K2Cr2O7 (C2/c): theory against experiment

Volume
- calculated, DFT (r2SCAN): 16.13 Å³/atom
- calculated, r2SCAN+U: 16.13 Å³/atom
- lab: 16.30 Å³/atom (293 K, diffraction)